DFT results

We ran MACE-MPA-0 (machine-learned potential) on the (0001) surface of TaGe2 [P6222] (6.7 Å film) and found that its surface formation energy is 1.51 J m⁻².
We ran PW91 on ferroelectric LiTaO3 [R3c] and found that its mean atomic volume is 10.9 Å³ per atom. Experimentally, LiTaO3 (R3c) has a volume of 10.56 Å³/atom (diffraction).
We ran PBE0@PBE on GaInAlPSb₂(110) surface [#20] (5.7 Å film) and found that its EA is 3.28 eV.
We ran PBE+D3(BJ) on the Bi_Cd defect in Al₂CdS₄ [#141] (1 in 4) (remark: doubtful: it includes the strain energy of another functional's geometry) and found that its ΔE_sub is 2.79 eV.
When the Li_Be defect in BeGeP₂ [#122] (1 in 8) is calculated with DFT (LDA) (remark: doubtful), the net spin magnetic moment per cell is 0.005 μ_B and the maximum site-projected spin moment is 0.001 μ_B.
When the (11-20) surface of B4N2PAs [P3m1] (7.4 Å film) is calculated with DFT-PBE (remark: doubtful: the cells may differ in a second way, such as a distortion that only some of them made, so their differences needn't come from the stated change), the mean nearest-neighbour (NN) spacing is 1.641 Å, the slab thickness d between the centres of the outermost atoms is 7.006 Å and the shortest interatomic distance is 1.444 Å.
We ran PET-OMAD-S (machine-learned potential) on ZrHf [#164] and found that its enthalpy of formation is 0.00 eV/atom.
We ran HSE06@PBE on the Oᵢ⁰ defect in GaIn₃Te₄ [#156] (32-atom cell) and found that its calculated max. energy gap near EF is 0.776 eV and its calculated highest occupied to lowest unoccupied eigenvalue gap is 0.776 eV.
When WTa₄C₅ [#87] is calculated with DFT-PBE, the minimum optical phonon frequency ω_min at the Γ point (imaginary modes negative) is 79.28 1/cm.
When chalcopyrite GaCuSe₂(110) surface (11.9 Å film) is calculated with DFT-PBEsol, the ionization potential (IP) is 5.16 eV.
When P₂S₃ [#12] is calculated with r2SCAN+D4, the enthalpy of formation is -0.09 eV/atom. Experiment gives P2S3 (phase not stated) a formation enthalpy of -19.2 kcal/mol (relative to white phosphorus).
When Pt4S3Se4Te [Pm] is calculated with PBE+D3(BJ), the lattice parameter along the a axis is 6.467 Å, the b lattice parameter is 3.736 Å, the c is 9.607 Å, the calculated density is 9.444 g/cm3, the mean nearest-neighbour (NN) spacing is 2.468 Å and the β (conventional cell) is 90.60 deg.